When trigonal Sc2Nb4C3N3 in P-3m1 is calculated with r2SCAN, the E_f is -1.27 eV atom⁻¹.
When tetragonal YCuAsO in P4/nmm is calculated with r2SCAN, the E_f is -1.90 eV atom⁻¹.
We ran r2SCAN on KLaW2O8 in I-4 and found that its E_f is -2.76 eV atom⁻¹.
When hexagonal TmHS in P-6m2 is calculated with r2SCAN, the E_f is -1.77 eV atom⁻¹.
We ran r2SCAN on wurtzite ZnS and found that its E_f is -0.98 eV atom⁻¹. As measured, ZnS (zinc blende, F-43m) has a formation enthalpy of -203 kJ/mol, or -1.05 eV/atom (298 K).
When monoclinic Ni3PdSi4 in P21/m is calculated with r2SCAN, the E_f is -0.46 eV atom⁻¹.
We ran r2SCAN on rhombohedral Si6BAs in R3m and found that its E_f is 0.03 eV atom⁻¹.
We ran r2SCAN on hexagonal SnGeTe2 in P63mc and found that its E_f is -0.16 eV atom⁻¹.
We ran r2SCAN+rVV10 on Cs4Ta2S11 in Pca21 and found that its E_f is -1.14 eV atom⁻¹.
We ran r2SCAN on Cs2NaCoPd3Te6 in R-3m and found that its E_f is -0.67 eV atom⁻¹.
We ran r2SCAN on BaFe2Sb2 in I4/mmm and found that its E_f is -0.41 eV atom⁻¹.
We ran r2SCAN on PtAsP in P213 and found that its E_f is -0.68 eV atom⁻¹.
When monoclinic NiHf2S4 in Cm is calculated with r2SCAN, the E_f is -1.55 eV atom⁻¹.
We ran r2SCAN on cubic ScZr3N4 in Pm-3m and found that its E_f is -2.03 eV atom⁻¹.
We ran r2SCANh on NaAsP2S6 in P1 and found that its E_f is -0.45 eV atom⁻¹.
We ran r2SCAN on cubic LiFe3Te4 in P-43m and found that its E_f is -0.20 eV atom⁻¹.
When CO2 phase I is calculated with r2SCAN+rVV10, the E_f is -1.38 eV atom⁻¹.
When orthorhombic HfTi3Sn6O20 in Cmmm is calculated with r2SCAN, the E_f is -2.47 eV atom⁻¹.
We ran r2SCAN on Tm2BeB3C2 in Pmc21 and found that its E_f is -0.56 eV atom⁻¹.
When tetragonal LiCu5AgBe3 in P4mm is calculated with r2SCAN, the E_f is -0.06 eV atom⁻¹.
We ran r2SCAN on inverse spinel MgAl2O4 in P4122 and found that its E_f is -3.23 eV atom⁻¹. Measurements on MgAl2O4 (Fd-3m) find a formation enthalpy of -2299 kJ/mol (298 K, NIST-JANAF thermochemical tables).
We ran r2SCAN+rVV10 on trigonal GaTe in P-3m1 and found that its E_f is -0.41 eV atom⁻¹. In the lab, GaTe (C2/m) shows a formation enthalpy of -78 kJ/mol (298 K, calorimetry).
When orthorhombic PtGe4 in Ccce is calculated with r2SCAN, the E_f is -0.04 eV atom⁻¹.
When monoclinic Se2S in P2/c is calculated with r2SCAN+rVV10, the E_f is 0.05 eV atom⁻¹.